DFT-LDA predicts that AlGa2P3 (space group P-3m1, trigonal) has a formation energy of -0.16 eV per atom.

AM05 gives LiCaCu4 (space group Cmmm) a frequency of the lowest Γ-point optical mode (negative values denote imaginary frequencies) of 98.16 cm⁻¹.

PBEsol+D3(BJ) gives Si3N4 (space group P63/m, hexagonal) (optimized under 20 GPa with P63 as input) a mean atomic volume of 9.6 Å³ per atom. When Si3N4 (P63/m) at ambient pressure is measured, the volume is 10.40 Å³/atom (295 K, diffraction).

DFT (PBEsol) predicts that Ni3CoSi4 (space group Pm, monoclinic) has a minimum first-shell distance around Co of 2.243 Å and a distance from cobalt to the furthest atom in its first coordination sphere of 2.338 Å.

PBE+D3(BJ) predicts that GaInP2 (space group P-4m2, tetragonal) (using the InGaAs2 cell parameters) has a calculated minimum direct energy gap of 0.233 eV. When unstrained Ga0.5In0.5P (alloy, F-43m) is measured, the band gap is 1.98 eV.

DFT (PBEsol) predicts that B4P2AsSb (space group Pmm2) (+2% uniaxial strain along [001], other dimensions held) has an E(ε) − E(0) of 4.569 meV per atom and a uniaxial tensile stress (negative in compression) of 5.488 GPa.

DFT (PBEsol) predicts that RuPt (space group R-3m) has a mean atomic volume of 14.2 Å³ per atom.

PW91 gives ZnMgSi2As4 (space group I-4, tetragonal) (under uniaxial strain of -3.6% in the [110] direction, other dimensions fixed) (remark: doubtful) a conduction-band effective mass of 0.23 m₀.

DFT (PBE) predicts that TiHfB2 (space group Pmc21, orthorhombic) (-4.5% (001) biaxial strain, out-of-plane dimension fixed) has a mean density of states in a window of roughly ±0.2 eV centred on E_F of 0.491 states/eV per atom, an E(ε) − E(0) of 83.16 meV per atom and a direction-averaged in-plane stress σ_ip (positive for tension) of -27.63 GPa.

PET-OMAD-S (machine-learned potential) predicts that Zr3CN (space group R3m) has a bulk modulus B of 154 GPa.

DFT (PBE) gives SnSiO4 (space group P2, monoclinic) a conduction-band effective mass of 0.53 m₀.

DFT (PBEsol) predicts that In2Sc2As3N (space group I4/mmm, tetragonal) (remark: doubtful) has a mean density of states in a window of roughly ±0.2 eV centred on E_F of 0.168 states/eV per atom.

DFT (PBEsol) gives ZnCdSe2 (space group P-4m2, tetragonal) (under biaxial strain of +1% in the (001) plane) a m_h* (harmonic average over directions) of 0.173 m₀, an E(ε) − E(0) of 0.810 meV per atom and a direction-averaged in-plane stress σ_ip (positive for tension) of 0.566 GPa.

LAK gives Fe2Cr2C (space group P4/mmm, tetragonal) (uniaxially strained by +1% along [001]) (remark: doubtful: the average over energy may be far from the value at the Fermi level itself, and can even change the other way) a mean density of states in a window of roughly ±0.2 eV centred on E_F of 0.823 states/eV per atom.

DFT (PBEsol) gives Ge5Se2Te3 (space group R-3m, rhombohedral) a mean atomic volume of 24.0 Å³ per atom.

DFT (PBEsol) gives Ga2AlInSe6 (space group Cm, monoclinic) a conduction-band effective mass of 0.16 m₀.